{"compound": "CaC2-type LuC2", "space_group": "I4/mmm, #139", "method": "B3LYP", "volume [A^3/atom]": 13.3}
{"compound": "CsCl-type FeAl", "method": "HSE06", "volume [A^3/atom]": 13.5, "experiment": "volume 12.32 Å³/atom (diffraction)"}
{"compound": "B20 CrSi", "method": "vdW-DF2", "net magnetic moment μ [μ_B/atom]": 0.26}
{"compound": "C8 Rb1", "space_group": "Fddd, #70", "method": "PBEsol", "sound velocity, longitudinal [km s⁻¹]": 8.84, "transverse acoustic velocity [km s⁻¹]": 5.28, "T_Debye [K]": 354, "experiment": "Debye temperature 361.9 K (calorimetric, low-temperature calorimetry)"}
{"compound": "C40 VSi2", "method": "rVV10", "ΔE_f [eV/atom]": -0.34, "experiment": "formation enthalpy -125.52 kJ/mol (298 K)"}
{"compound": "alpha-AgGaO2", "space_group": "R-3m", "method": "HSEsol", "calculated bandgap [eV]": 2.08, "experiment": "band gap 2.5 eV (3-layer polytype, powder, diffuse reflectance)"}
{"compound": "kagome Fe3Sn2", "space_group": "R-3m, #166", "method": "r²SCAN+rVV10", "net magnetic moment μ [μ_B/atom]": 1.44, "experiment": "net moment 1.26 μB/atom (roughly, at 5 K, by magnetometry, on a single crystal)"}
{"compound": "cubic perovskite KMnF3", "space_group": "Pm-3m, #221", "method": "vdW-DF3-opt2", "a-axis lattice constant [Å]": 4.180, "experiment": "a = 4.19 Å (perovskite, cubic or pseudocubic perovskite cell)"}
{"compound": "Cs2AgBiBr6", "space_group": "Fm-3m", "method": "HSEsol", "bulk modulus K [GPa]": 26, "experiment": "bulk modulus 27.3 GPa"}
{"compound": "Ga2 Ge1 Na2 S6", "space_group": "Fdd2, #43", "method": "optB88-vdW", "volume [A^3/atom]": 23.7, "experiment": "volume 23.31 Å³/atom (293 K, diffraction)"}
{"compound": "hexagonal NiS", "method": "PBEsol", "spin moment per Ni atom [μ_B]": 0.00, "experiment": "ordered moment 1.7 μB (nickel arsenide structure, for Ni, low-temperature antiferromagnetic phase)"}
{"compound": "CdI2-type ZrSe2", "system": "geometry optimized at the r²SCAN+rVV10 level", "method": "LC-ωPBE", "calculated direct band gap [eV]": 6.25, "experiment": "smallest direct gap 1.61 eV"}